First-principles data

formula  space group  case  theory  remark  result  observed
Sn4Ge3Si3  Imm2  -1.5% axial strain in the [001] direction  GFN1-xTB (tight binding)  -  energy difference ΔE with respect to the unstrained lattice 0.914 meV/atom; applied uniaxial stress (σ > 0 for tension) -0.660 GPa  -
KLaO2  R-3m  -  GGA-PBEsol  doubtful: it includes the strain energy of another functional's geometry  ΔH_f -2.9 eV per atom  -
Cs2Pb2Cl3Br3  P4mm  -  PET-OMAD-S (machine-learned potential)  -  atomic volume 38 Å3/atom  -
TlTaS3  Pnma  -  PET-OMat-S (machine-learned potential)  -  atomic volume 25 Å3/atom  volume = 22.97 Å³/atom (diffraction)
MgMn5S3Se3  P3m1  -  SevenNet-0 (machine-learned potential)  -  minimum optical phonon frequency ω_min at the Γ point (imaginary modes negative) 29.12 cm-1  -
WReO6  P4/mmm  -1.5% biaxial strain in the (110) plane  GGA-PBE  -  a-axis lattice constant 3.808 Å; lattice parameter c 7.517 Å; D_calc 7.103 g/cc; mean distance to the closest neighbouring atom 1.887 Å; minimum first-shell coordination distance d_min of W 1.898 Å; longest center-to-vertex distance in the W coordination polyhedron 1.904 Å  -
TaWMo  Fmm2  under biaxial strain of +3% in the (001) plane  MACE-MPA-0 (machine-learned potential)  -  atomic volume 17 Å3/atom  -
cristobalite-type boron arsenate  I-4  under biaxial strain of +3% in the (110) plane  GGA-PBEsol  -  total (electronic + ionic) dielectric constant 6  -
Mn2ZnAl  P4/mmm  +1.5% [110]/[001] shear strain  DFT-LDA  -  net spin moment 1.2 μB per atom  -
delafossite copper aluminum dioxide  R-3m  under biaxial strain of -1.6% in the (0001) plane  GGA-PBEsol  -  computed minimum direct band gap 2.521 eV  -
WMoSi4  C2/m  +2% axial strain in the [100] direction  WC  doubtful: the average over energy may be far from the value at the Fermi level itself, and can even change the other way  density of states within about 0.2 eV of the Fermi energy 0.102 states/eV per atom  -
MgIn3  Cmmm  -  GGA-PBEsol  -  ΔH_f -0.1 eV per atom  -
Zn2STe  R3m  +2.25% uniaxial strain along [0001], other dimensions held  r²SCAN  -  energy difference ΔE with respect to the unstrained lattice 3.772 meV/atom; applied uniaxial stress (σ > 0 for tension) 2.586 GPa  -
Zr3Ti2N5  C2/m  -  GGA-PBE  -  atomic volume 11 Å3/atom  -
LiPbLaHf3O9  P3m1  -  GGA-PBE  -  electron effective mass 2.17 m_0  -
Ta3Mo3N4  P4mm  -  LDA (VWN)  -  computed band gap E_g 0.0 eV  -